At the HSE06 level, Sr2BaIn intermetallic in P4mm, no. 99 (remark: without LO-TO splitting) shows a highest zone-center phonon frequency of 97 cm⁻¹. At the PET-OMat-S (machine-learned potential) level, beryllium zinc arsenide (Be2ZnAs2) in P3m1, no. 156 (remark: without LO-TO splitting) shows a highest zone-center phonon frequency of 560 cm⁻¹. According to r2SCAN, cubic Laves phase Co2Ti (biaxial ε∥ = +1%, (110) plane) (remark: without LO-TO splitting) has a highest zone-center phonon frequency of 374 cm⁻¹. According to r2SCAN, lanthanum silver oxide (LaAgO3) in R-3c, no. 167 (remark: without LO-TO splitting) has a highest zone-center phonon frequency of 567 cm⁻¹. According to HISS, AuIn2SnBi intermetallic in P3m1, no. 156 (remark: without LO-TO splitting) has a highest zone-center phonon frequency of 137 cm⁻¹. At the r2SCAN level, Mo3N in P-6m2 (remark: doubtful; without LO-TO splitting) shows a highest zone-center phonon frequency of 540 cm⁻¹. Measurements on In0.6Ga0.4As (alloy, F-43m) find a highest zone-centre phonon of 255 cm⁻¹ (far-infrared reflectivity). According to PBEsol, ordered In0.6Ga0.4As in R3m, no. 160 (remark: without LO-TO splitting) has a highest zone-center phonon frequency of 254 cm⁻¹. According to r2SCAN, Ga5Al3P8 in P3m1 (remark: without LO-TO splitting) has a highest zone-center phonon frequency of 478 cm⁻¹. In the lab, InSe (P63/mmc) shows a highest zone-centre phonon of 227 cm⁻¹ (micro-Raman at room temperature). According to HSE06+D3, beta-indium(II) selenide (remark: without LO-TO splitting) has a highest zone-center phonon frequency of 230 cm⁻¹. According to MACE-MPA-0 (machine-learned potential), strontium titanium nitride (SrTi2N3) in Immm, no. 71 (remark: without LO-TO splitting) has a highest zone-center phonon frequency of 521 cm⁻¹. At the r2SCAN level, ScCo4Au intermetallic in F-43m, no. 216 (remark: without LO-TO splitting) shows a highest zone-center phonon frequency of 306 cm⁻¹. According to r2SCAN, ordered Sn0.5Ge2.5C in R3m, no. 160 (ε_biax = +1.5% in the (0001) plane, all other strains zero) (remark: without LO-TO splitting) has a highest zone-center phonon frequency of 861 cm⁻¹. According to r2SCAN, ClO3Tl in R3m, no. 160 (remark: without LO-TO splitting) has a highest zone-center phonon frequency of 903 cm⁻¹. According to r2SCAN, Sr4N2Se in Cmcm (remark: without LO-TO splitting) has a highest zone-center phonon frequency of 445 cm⁻¹. According to PET-OMAD-S (machine-learned potential), calcium indium oxide in Cmcm, no. 63 (remark: without LO-TO splitting) has a highest zone-center phonon frequency of 606 cm⁻¹. According to MACE-MPA-0 (machine-learned potential), Lu2Si2Se7 in C2/m (remark: without LO-TO splitting) has a highest zone-center phonon frequency of 353 cm⁻¹. At the r2SCAN level, magnesium lead phosphide (MgPbP2) in I-42d, no. 122 (remark: without LO-TO splitting) shows a highest zone-center phonon frequency of 359 cm⁻¹. At the rVV10 level, STe5Ti3 in P3m1, no. 156 (keeping the Zr3STe5 lattice) (remark: without LO-TO splitting) shows a highest zone-center phonon frequency of 265 cm⁻¹. According to r²SCAN+D3(BJ), SnCl4 in C2/c (at 3 GPa) (remark: without LO-TO splitting) has a highest zone-center phonon frequency of 410 cm⁻¹. At the r2SCAN level, calcium tin oxide (Ca6SnO8) in Fm-3m, no. 225 (at 4.5 GPa) (remark: without LO-TO splitting) shows a highest zone-center phonon frequency of 553 cm⁻¹. According to HSE06, sodium silver telluride (NaAgTe) in P4/nmm, no. 129 (remark: without LO-TO splitting) has a highest zone-center phonon frequency of 145 cm⁻¹. At the r2SCAN level, lanthanum copper bismuth sulfide (La2CuBiS5) in Ima2, no. 46 (remark: without LO-TO splitting) shows a highest zone-center phonon frequency of 354 cm⁻¹. At the HSE06 level, TiTa2Nb3 intermetallic in P4/mmm, no. 123 (remark: without LO-TO splitting) shows a highest zone-center phonon frequency of 199 cm⁻¹. According to PBEsol, V5Pd in Cmmm (remark: without LO-TO splitting) has a highest zone-center phonon frequency of 291 cm⁻¹.